MnFeCo3PtNi2 [#10], +3.6% biaxial strain in the (001) plane
functional: PET-OMat-S (machine-learned potential)
total energy per atom referenced to zero strain: 30.59 meV/atom
avg. in-plane stress (+ = tension): 10.87 GPa

Ti2Fe2Rh2GaAl [#115], +4.5% shear strain between [100] and [001]
functional: r2SCAN meta-GGA
average distance from each atom to its closest neighbor: 2.503 Å
shortest Rh nearest-neighbour distance: 2.513 Å
distance from rhodium to the furthest atom in its first coordination sphere: 2.618 Å

Ca2IrBiO6 [#148]
functional: DFT (PBEsol)
DOS within ~0.2 eV of E_F: 0.593 states/eV per atom
G_Hill: 49.39 GPa
E_Hill: 130.7 GPa
isotropic Poisson ratio (VRH): 0.323
polycrystalline P-wave velocity: 5.126 km/s
v_t (polycrystal): 2.622 km/s

GeC [P3m1]
functional: AM05
calculated band gap E_g: 1.88 eV

Pt2Cu3Au3 [#10], P2/m order with 67% unlike pairs
functional: optB88-vdW
DOS within ~0.2 eV of E_F: 0.364 states/eV per atom

MgHgBe2Te4 [#160]
functional: HSE06 hybrid DFT
crystallographic density D_x: 5.564 g/cc
average distance from each atom to its closest neighbor: 2.566 Å
a: 4.257 Å
c-axis lattice parameter: 42.97 Å
avg. NN distance at the Be site (4 neighbors): 2.530 Å

CoPt3Ni4 [Imm2], +1% biaxial strain in the (100) plane
functional: HISS
calculated band gap E_g: 0.00 eV

Pb4CdS2Se3 [#166]
functional: DFT (PBEsol)
B_0: 60 GPa

TiAu6Sn [#12]
functional: PET-OMAD-S (machine-learned potential)
formation energy: -0.20 eV atom⁻¹

Zr2PdNiCu2In2 [P-4m2]
functional: HISS
calculated band gap E_g: 0.00 eV

lanthanum aluminium oxide (LaAlO3) [#74]
functional: HSE06 hybrid DFT
calculated band gap E_g: 5.22 eV
experimental value: LaAlO3 (perovskite, R-3c): band gap 5.6 eV

Pb2CdZnSe4 [P3m1]
functional: optPBE-vdW
remark: doubtful
effective mass of electrons: 0.58 m_e

ordered In0.5Al0.5Sb [#160], +1% biaxial strain in the (0001) plane
functional: rev-vdW-DF2
volume: 33.7 A^3/atom

MnP-type WP [Pnma]
functional: DFT (PBEsol)
Debye characteristic temperature from elastic data: 444.4 K
experimental value: Debye temperature 472 K (single crystal, calorimetric, low-temperature specific heat)

Zr8Ru3Zn [P4/mmm]
functional: BEEF-vdW
DOS within ~0.4 eV of E_F: 0.892 states/eV per atom

Ba2Au2HfS5 [#12]
functional: MS0
remark: doubtful: it includes the strain energy of another functional's geometry
formation energy: -1.34 eV atom⁻¹

tungsten monocarbide (WC) [#129]
functional: rVV10
formation energy: 0.29 eV atom⁻¹
experimental value: WC (P-6m2): formation enthalpy -40.54 kJ/mol, or -0.2101 eV/atom (298 K)

NiPtCu6 [#123]
functional: PET-OMat-S (machine-learned potential)
G_Hill: 56.20 GPa
E_Hill: 151.2 GPa
C11: 260.7 GPa
C12: 86.92 GPa
C13: 142.6 GPa
C33: 194.4 GPa

LaYbH2O4 [Pm], -0.8% biaxial strain in the (100) plane
functional: DFT (PBEsol)
absorption edge at α = 10 μm⁻¹: 4.941 eV
reflectance (589 nm): 12.13 %
real refractive index (589 nm): 2.069
absorption index k at 589 nm: 0.000
real refractive index (193 nm): 2.354
absorption index k at 193 nm: 0.875

Ti8Al4CN3 [#164], -1% uniaxial strain along [1-100]
functional: r2SCAN meta-GGA
a: 2.978 Å
c-axis lattice parameter: 27.34 Å
crystallographic density D_x: 4.283 g/cc
average distance from each atom to its closest neighbor: 2.263 Å
shortest Al nearest-neighbour distance: 2.821 Å
distance from aluminum to the furthest atom in its first coordination sphere: 3.004 Å

NiWO4 [P2/c], spins up-up-down-down
functional: HSEsol
calculated band gap E_g: 3.61 eV
experimental value: NiWO4 (wolframite, P2/c): band gap 2.97 eV

bismuth thiochloride (BiSCl) [#62], on the lattice of BiSBr
functional: rev-vdW-DF2
effective mass of electrons: 0.48 m_e

Ga2AlP3 [#8], Cm order with 39% unlike pairs
functional: PBEsol+D3(BJ)
formation energy: -0.39 eV atom⁻¹

Ni2PtAl3 [P3m1], -0.5% biaxial strain in the (10-10) plane
functional: r²SCAN+SOC
DOS within ~0.2 eV of E_F: 0.458 states/eV per atom

CsKNa2Mg4As4 [#107]
functional: mBJ
remark: doubtful
m_h* (harmonic average over directions): 0.787 m_e

Ti4O5 [#87], -2% biaxial strain in the (100) plane
functional: PET-OMat-S (machine-learned potential)
total energy per atom referenced to zero strain: 7.718 meV/atom
avg. in-plane stress (+ = tension): -6.387 GPa

3R-zinc thioindate
functional: rev-vdW-DF2
volume: 23.1 A^3/atom
experimental value: volume 22.65 Å³/atom (diffraction)

YIr2In [#194]
functional: vdW-DF-cx
DOS within ~0.2 eV of E_F: 1.032 states/eV per atom

PdPtSi2 [#99]
functional: HSE03
calculated band gap E_g: 0.00 eV

Cd4SSe2Te [#38]
functional: r2SCAN meta-GGA
calculated minimum vertical band gap: 0.620 eV

In2ZrSe3 [P21/m], -1.2% biaxial strain in the (010) plane
functional: rev-vdW-DF2
volume: 26.6 A^3/atom

Ag3Ni2F7 [#139], at 16 GPa
functional: DFT (PBEsol)
maximum site-projected spin moment: 1.677 μB